DFT results

r2SCAN gives SnGaPd (space group P4mm) (under 4 GPa) a cell parameter a of 3.083 Å, a lattice parameter c of 11.32 Å, a volumetric mass density of 9.099 g/cm3, a mean distance to the closest neighbouring atom of 2.784 Å and an average first-shell bond length around the Ga site of 2.958 Å.
HSE06 predicts that ZnTe (space group P63/mmc) (remark: doubtful: it relaxed to a cell whose proportions differ from the given one's by over 8%) has a volume of 31.1 Å^3/atom. Measurements on ZnTe (F-43m) find a volume of 28.08 Å³/atom (diffraction).
PBEsol predicts that YSc2Al2N5 (space group C2/m) (-0.5% biaxial strain in the (001) plane) has a volume of 10.7 Å^3/atom.
PET-OMAD-S+D3(BJ) (machine-learned potential) predicts that ZrCaSeO6 (space group P312) (-1.6% isotropic strain within the (11-20) plane) has a volume of 12.2 Å^3/atom.
PBEsol predicts that Nb2Li2Se3S (space group P3m1) has a θ_D^el of 393.3 K.
HSE06 predicts that LaAu6Si2 (space group P4/mmm) (+1.6% biaxial strain in the (001) plane) has a volume of 18.8 Å^3/atom.
r²SCAN+SOC gives GaAlAs2 (space group P3m1) (on the lattice of GaAlP2) a directional harmonic mean hole mass ⟨1/m_h*⟩⁻¹ of 0.263 m₀.
evGW0@PBEsol predicts that AlNa3F6 (space group I4/mmm) has a computed electronic band gap of 10.18 eV.
r2SCAN gives Al5Cu3 (space group C2/m) (under 16 GPa) a volume of 12.5 Å^3/atom.
PET-OMAD-S (machine-learned potential) gives Cd3MgTeSe3 (space group Cm) a lowest Γ-point phonon frequency excluding acoustic modes (imaginary reported as negative) of 29.09 cm⁻¹.
WC predicts that MnFe8Pt3 (space group Pmmm) (remark: not the ground state) has a net magnetic moment μ of 1.92 μB/atom.
OFR2 gives AuIr2Zr (space group P4/mmm) a volume of 16.0 Å^3/atom.
r2SCAN gives Sb5GaP5As (space group Pmm2) a volume of 26.8 Å^3/atom.
MACE-MPA-0 (machine-learned potential) gives KNaUCl6 (space group Cm) a volume of 35.7 Å^3/atom.
BLYP predicts that NiPdRb2H6 (space group P-3m1) (remark: doubtful: the gap is so narrow that the bands may be crossed or inverted) has a computed E_g (direct) of 0.124 eV.
LAK predicts that Ti3Sb4 (space group I4/mmm) has an average DOS within approximately ±0.2 eV of the Fermi level of 0.646 states/eV per atom.
r2SCAN gives MnBPb (space group P21/m) (spins parallel) an average DOS within approximately ±0.4 eV of the Fermi level of 0.437 states/eV per atom, a degree of spin polarisation around E_F of -11.09 % and a maximum local spin moment of 3.558 Bohr magnetons.
r2SCAN predicts that RbAsI4O12 (space group C2) (remark: doubtful) has an effective mass of electrons of 1.57 m₀.
HISS predicts that CH6BF4N3 (space group R3m) has a computed E_g (direct) of 8.317 eV. When it is measured, the optical gap is 6.42 eV (UV transmission cut-off edge).
PBEsol gives Ca4PtAg (space group C2/c) a volume of 28.9 Å^3/atom.
HSE12s gives AlZn2AgLa4 (space group C2/m) (C2/m ordered phase) a computed electronic band gap of 0.00 eV.
HSE06+D3 predicts that C14H12F4Br2N2 (space group P21/c) (remark: doubtful: two programs disagree under rVV10) has a directional harmonic mean hole mass ⟨1/m_h*⟩⁻¹ of 3.925 m₀.
HSE06 predicts that Al4Ni5W (space group P4/mmm) (-1.5% isotropic strain within the (001) plane) has a volume of 11.8 Å^3/atom.
PBEsol+D3 gives CdClI (space group P-1) (ordering with Cm symmetry, 58% of pairs unlike) an energy relative to the ordered C2/m structure of 24.87 meV/atom.